DFT results

IrCo3GeSi3 [R3, no. 146], at a pressure of 5 GPa by GGA-PBE → a 6.394 Å, unit-cell edge length c 7.945 Å, mass density 9.313 g cm⁻³, nearest-neighbor distance averaged over all atoms 2.351 Å, minimum first-shell coordination distance d_min of Si 2.338 Å, maximum distance from Si to its first-shell neighbors 2.939 Å
WTa3O8 [Cmmm, no. 65] by r²SCAN → average DOS within approximately ±0.4 eV of the Fermi level 0.413 states/eV per atom
Li4V3Cr5O16 [Cm, no. 8] by r²SCAN → magnetization M 0.61 μB/atom
Ti4GeSi7 [C2, no. 5] by rSCAN → average DOS within approximately ±0.4 eV of the Fermi level 0.340 states/eV per atom
Tl2OsBr6 [Fm-3m, no. 225] by GGA-PBEsol → formation energy -0.60 eV atom⁻¹
Mg4H7F [Amm2], -1% uniaxial strain along [010] by GGA-PBEsol → energy relative to the unstrained structure 0.400 meV atom⁻¹, longitudinal stress in uniaxial tension (+) or compression (−) -1.019 GPa
SbSe3 [P4/mmm, no. 123] by r²SCAN (remark: doubtful) → average v_F 10.78 10⁵ m/s
rock salt NbC [Fm-3m, no. 225] by optB86b-vdW → average DOS within approximately ±0.2 eV of the Fermi level 0.370 states/eV per atom, average v_F 8.024 10⁵ m/s
Al5P2As3 [R3m, no. 160], under biaxial strain of +0.5% in the (0001) plane by GGA-PBE → calculated band-gap energy 1.44 eV
BiSc2F9 [Cmmm] by GGA-PBE → volume per atom 19.3 Å³ per atom
Mg4SSe3 [Pm] by SevenNet-0 (machine-learned potential) → volume per atom 26.0 Å³ per atom
Nb2O5 [Pmmn, no. 59], under biaxial strain of -3% in the (010) plane by GGA-PBEsol → volume per atom 13.4 Å³ per atom; vs expt.: unstrained Nb2O5 (C2/c): volume = 11.91 Å³/atom (diffraction)
Cd3ZnO4 [C2/m, no. 12] by r²SCAN (remark: doubtful: it includes the strain energy of another functional's geometry) → formation energy -1.28 eV atom⁻¹
wurtzite CdS by GW (G₀W₀@PBE) → calculated direct gap E_g,dir 1.962 eV; vs expt.: band gap = 2.4 eV (greenockite)
Mn3NiN [Pm-3m], +1.5% uniaxial strain along [001] by GGA-PBEsol → mass density 7.546 g cm⁻³, nearest-neighbor distance averaged over all atoms 2.019 Å, minimum first-shell coordination distance d_min of Mn 1.858 Å, maximum distance from Mn to its first-shell neighbors 1.893 Å, average lateral strain -0.352 %
Na3AgMnO3 [Cc, no. 9] by r²SCAN → magnetization M 0.00 μB/atom
CsH2PO4 [P21/m], -4.5% uniaxial strain along [001] by r2SCAN+D3(BJ) → calculated direct gap E_g,dir 6.177 eV
PbGe2SiO8 [P3, no. 143] by r²SCAN → calculated band-gap energy 2.15 eV
WMoS3Te [P3m1], -4.5% biaxial strain in the (0001) plane by LAK → calculated band-gap energy 0.55 eV
TiSSe [P3m1, no. 156], lattice parameters set to SnSSe values by PBE+D3(BJ) → elastic stiffness constant C33 7.69 GPa, elastic stiffness constant C44 8.08 GPa
SrMgSe2 [R-3m], +0.75% biaxial strain in the (0001) plane by GGA-PBEsol → calculated band-gap energy 2.13 eV
Ni4GeSi3 [R3, no. 146] by GGA-PBE → formation energy -0.31 eV atom⁻¹
Zr2FeSe2S2 [Cm, no. 8], (001) in-plane biaxial strain of +1%, no out-of-plane cell relaxation by LDA → magnetization M 0.29 μB/atom
OsNi2Si [Fm-3m, no. 225] by GGA-PBEsol → average DOS within approximately ±0.2 eV of the Fermi level 1.052 states/eV per atom, average v_F 2.076 10⁵ m/s